Simulation summary

With PET-OMat-S (machine-learned potential), we obtain for MgHfNiZn in F-43m a bulk modulus of 105 GPa.
Calculations on RhPd₃Bi₈ in C2/m with PET-MAD-S 1.6 (machine-learned potential) yield a bulk modulus of 37 GPa.
Calculations on Au₂Y₃Ge in P4/mmm with PET-MAD-S 1.6 (machine-learned potential) yield a bulk modulus of 76 GPa.
Calculations on Ca2N2Cl in C2/c with DFT (r2SCAN) yield a bulk modulus of 56 GPa.
With hybrid DFT (HSE06), we obtain for AgPtW in P4/nmm a bulk modulus of 190 GPa.
Calculations on Cu₂HfSi₂ in I4/mmm with DFT (PBEsol) yield a bulk modulus of 162 GPa.
Calculations on CuRhW₂ in I4/mmm with MACE-MPA-0 (machine-learned potential) yield a bulk modulus of 307 GPa.
Calculations on InCuMg₂S₄ in I-42m with DFT (PBEsol) yield a bulk modulus of 66 GPa.
Calculations on ZnCdMg₂Se₂S₂ in C2 with DFT (PBEsol) yield a bulk modulus of 57 GPa.
Calculations on CaZn3Al4 in P4/mmm with DFT (PBEsol) yield a bulk modulus of 70 GPa.
With PET-MAD-S 1.6 (machine-learned potential), we obtain for Mg7Se3Te4 in R3m a bulk modulus of 40 GPa.
With Stillinger-Weber (force field), we obtain for Zn7S4Se3 in R3m a bulk modulus of 83 GPa.
Calculations on CuLaGe₂Si in I4mm with MACE-MPA-0 (machine-learned potential) yield a bulk modulus of 80 GPa.
Calculations on In6SbPTe4 in C2/m with DFT (PBEsol) yield a bulk modulus of 54 GPa.
Calculations on Hg₂Mg₂TeSe₃ in Cm with DFT (PBEsol) yield a bulk modulus of 45 GPa.
With PET-OMat-S (machine-learned potential), we obtain for VAlCs₂Te₄ in C2 a bulk modulus of 9 GPa.
With DFT (PBEsol), we obtain for Ga₂ZnAg₂ in P-3m1 a bulk modulus of 82 GPa.
With DFT (PBEsol), we obtain for Zr₃As₄ in I-43d a bulk modulus of 127 GPa.
With HSE12s, we obtain for Al₃VZr₂ in R-3m (remark: doubtful) a bulk modulus of 115 GPa.
Calculations on Co₃Mn₃Zr₃SiGe₂ in Imm2 with DFT (PBEsol) yield a bulk modulus of 203 GPa.
Calculations on TiTaC₂ in Pmmn with DFT (r2SCAN) yield a bulk modulus of 298 GPa.
Experiment gives Li3P (P63/mmc) a bulk modulus of 30 GPa (hexagonal Na3As-type, powder, 300 K, XRD pressure-volume data). Calculations on hexagonal lithium phosphide with PET-OMAD-S (machine-learned potential) yield a bulk modulus of 40 GPa.
Calculations on BeHg3S4 in I-42m with DFT (PBEsol) yield a bulk modulus of 68 GPa.
With DFT (PBEsol), we obtain for In₃Cu₃SeS₅ in P31m a bulk modulus of 70 GPa.
With DFT (PBEsol), we obtain for magnesium pyrovanadate (Mg₂V₂O₇) in C2/m a bulk modulus of 111 GPa.
Calculations on BaAgSn in P-6m2 with hybrid DFT (HSE06) yield a bulk modulus of 36 GPa.
With DFT (PBEsol), we obtain for BaIr2Pd in R3m a bulk modulus of 92 GPa.
Calculations on W₅Nb₃ in Pmm2 with PET-OMAD-S (machine-learned potential) yield a bulk modulus of 244 GPa.
With PET-OMat-S (machine-learned potential), we obtain for Ga₂Cu₂Se₃S in C2 a bulk modulus of 63 GPa.
Calculations on Zn₃RuY₄ in P4/mmm with PET-OMat-S (machine-learned potential) yield a bulk modulus of 66 GPa.
Calculations on Al₄PtAg₅La₂ in Cmmm with DFT (PBEsol) yield a bulk modulus of 98 GPa.
Calculations on GeSi3C3Sn in Cm with DFT (PBEsol) yield a bulk modulus of 150 GPa.